{"formula": "L10 TiAl", "xc": "r2SCAN+rVV10", "remark": "the magnetic order is undecided", "net spin moment [μ_B/atom]": 0.00}
{"formula": "hexagonal WC", "sg": "P-6m2", "case": "(11-20) surface", "xc": "GGA-PBEsol", "vacuum work function [eV]": 4.71, "measured": "WC (P-6m2): work function = 4.3 eV (approximate value)"}
{"formula": "ThW2Si2C", "sg": "P4/mmm", "case": "(103) surface", "xc": "r²SCAN", "surface energy per unit area [J m-2]": 2.02}
{"formula": "Ta₃Nb₁₃", "sg": "Amm2, #38", "xc": "RPBE", "DFT (RPBE) adsorption energy for H* [eV]": -0.84}
{"formula": "rocksalt GdO", "case": "(311) surface", "xc": "r²SCAN", "vacuum work function [eV]": 3.05}
{"formula": "TaRu3", "sg": "Pm-3m", "xc": "r²SCAN", "shear modulus [GPa]": 140, "Young's modulus of elasticity [GPa]": 364}
{"formula": "Hg₄CdTeSe₄", "sg": "I4̄m2, #119", "xc": "GGA-PBEsol", "net spin moment [μ_B/atom]": 0.00}
{"formula": "Bi3SbTe6", "sg": "P21/m", "xc": "HSE06", "calculated lowest direct bandgap [eV]": 1.01}
{"formula": "W₃Al₂Si₄", "sg": "C2, #5", "case": "(131̄) surface", "xc": "r²SCAN", "surface energy per unit area [J m-2]": 2.20}
{"formula": "LiTi3O6", "sg": "Cm", "xc": "r²SCAN", "volume per atom [Å³ per atom]": 10.2}
{"formula": "TaVGeC", "sg": "P3̄m1, #164", "xc": "r²SCAN", "calculated band gap E_g [eV]": 0.00}
{"formula": "VSe₅", "sg": "P1̄, #2", "xc": "r2SCAN+rVV10", "mass density [g cm⁻³]": 5.04, "E_hull (compound itself excluded from the hull) [meV/atom]": 129, "E_coh per atom [eV atom⁻¹]": 3.38, "N(E_F) [per eV per atom]": 0.15}
{"formula": "CaPd₂Cu", "sg": "I4/mmm, #139", "case": "(107) surface", "xc": "r²SCAN", "vacuum work function [eV]": 3.37}
{"formula": "Rb₂U₂O₇", "sg": "P2₁/c, #14", "xc": "r²SCAN", "volume per atom [Å³ per atom]": 17.9, "measured": "volume = 17.53 Å³/atom (diffraction)"}
{"formula": "Ti₂VO₄", "sg": "Fdd2, #43", "case": "(010) surface", "xc": "r²SCAN", "surface energy per unit area [J m-2]": 1.36}
{"formula": "PdPt₈", "sg": "I4/mmm, #139", "xc": "r²SCAN", "volume per atom [Å³ per atom]": 15.3}
{"formula": "SnIrSe", "sg": "P2₁/c, #14", "case": "elements: metals", "xc": "r2SCAN+rVV10", "lowest formation energy of an A_B + B_A antisite defect pair [eV]": 4.40}
{"formula": "La₂Sn₂O₇", "sg": "P2₁/c, #14", "case": "(100) surface", "xc": "r²SCAN", "remark": "perhaps lowered by a distortion", "surface energy per unit area [J m-2]": 0.91}
{"formula": "CaZn2Te3", "sg": "Cc", "xc": "r2SCAN+rVV10", "shear modulus [GPa]": 10, "Young's modulus of elasticity [GPa]": 27}
{"formula": "triclinic Mn₄Al₁₁", "case": "(012) surface", "xc": "r²SCAN", "vacuum work function [eV]": 4.22}
{"formula": "BaSe₃", "sg": "P4̄2₁m, #113", "xc": "r²SCAN", "volume per atom [Å³ per atom]": 29.0, "measured": "volume = 28.15 Å³/atom (diffraction)"}
{"formula": "monoclinic Ba₂BiTaO₆", "xc": "r²SCAN", "net spin moment [μ_B/atom]": 0.00}
{"formula": "BaCd2O3", "sg": "P-3m1", "xc": "r²SCAN", "volume per atom [Å³ per atom]": 15.3}
{"formula": "KAu₄Sn₂", "sg": "I4̄c2, #120", "case": "(110) surface", "xc": "r²SCAN", "surface energy per unit area [J m-2]": 0.46}